DFT results

* Zn4SeS2Te in #82, under biaxial strain of -1% in the (100) plane: Stillinger-Weber (force field) energy relative to the unstrained cell 1.607 meV/atom, mean in-plane stress, positive in tension -1.144 GPa
* N in C2221, at 3 GPa: HSE06+D3 calculated smallest direct gap 9.285 eV [lab value: N2 (Pa-3): optical gap = 8.5 eV (film, 6 K, VUV absorption)]